r²SCAN-L predicts that GaZn2AgS4 [Aem2] (remark: doubtful: it includes the strain energy of another functional's geometry) has a formation energy from the elements of -0.75 eV atom⁻¹. r²SCAN predicts that V2ZrC2 [R-3m] has a crystal density of 6.094 g/cm^3, an average nearest-neighbor distance of 2.092 Å, an a-axis length of 3.066 Å, a length of lattice vector c of 21.81 Å and an avg. NN distance at the Zr site (6 neighbors) of 2.328 Å. MS2 gives PbCsI3 [Cmcm] (biaxially strained by +1.6% in the (001) plane) a calculated smallest direct gap of 2.567 eV. r²SCAN+SOC gives Ga2AgCuW4 [Pm] ((001) biaxial strain, ε∥ = +3%, ε⊥ = 0) a near-Fermi-level density of states (DOS, window half-width ≈ 0.2 eV) of 0.419 states/eV per atom. SCAN gives ilmenite-type MgGeO3 (remark: doubtful: it includes the strain energy of another functional's geometry) a formation energy from the elements of -2.41 eV atom⁻¹. Experiment gives MgGeO3 (phase not stated) a formation enthalpy of -1208.3 kJ/mol (298 K). r²SCAN predicts that Zn3Nb4 [P6/mmm] has a bulk elastic modulus of 167 GPa. LDA gives SrPt2O6 [P-31m] a volume of 13.4 Å³ per atom. SOGGA predicts that Al5Ni2Zr [I4/mmm] has a formation energy from the elements of -0.61 eV atom⁻¹. RPA@r²SCAN gives PdPtB [P2/m] a total-energy difference E − E(ordered Pmn21) of -8.383 meV atom⁻¹. GGA-PBEsol gives CaGe2 [P4_2/mnm] a formation energy from the elements of 0.11 eV atom⁻¹. Stillinger-Weber (force field) gives wurtzite ZnS [P6_3mc] (applied [1-100]–[11-20] shear of +3.6%) a total energy per atom referenced to zero strain of 1.887 meV atom⁻¹ and a shear stress σs of 0.881 GPa. DD-r²SCANH predicts that AlAgTe2 [I-42d] (at 1.5 GPa) has a calculated electronic band gap of 2.40 eV. Measurements on AlAgTe2 (I-42d) at ambient pressure find a band gap of 2.27 eV (300 K, room-temperature measurement quoted from Tell et al.).